First-principles data

According to B1WC, BiInO3 (Pnma) has a calculated widest band gap in the vicinity of the Fermi level of 3.617 eV and a calculated HOMO-LUMO gap of 3.617 eV. According to optB88-vdW, a Lu atom occupying a Ca lattice site in CaWO4 (C2/c) (1 out of 4) has a calculated widest band gap in the vicinity of the Fermi level of 3.608 eV and a calculated HOMO-LUMO gap of 0.000 eV. At the HSE06 level, an In atom occupying a Ga lattice site in GaTaO4 (Pbcn) (1 out of 8) shows a calculated widest band gap in the vicinity of the Fermi level of 4.697 eV and a calculated HOMO-LUMO gap of 4.697 eV. Experimentally, undoped GaTaO4 (P2/c) has a band gap of 4.61 eV (powder, diffuse reflectance). According to HISS+SOC, a Be atom occupying a Ru lattice site in B20 RuGe (12.5% Be-doped) has a calculated widest band gap in the vicinity of the Fermi level of 0.546 eV and a calculated HOMO-LUMO gap of 0.546 eV. In the lab, undoped RuGe (B20 cubic, P213) shows a band gap of 0.15 eV (ceramic, electrical resistivity).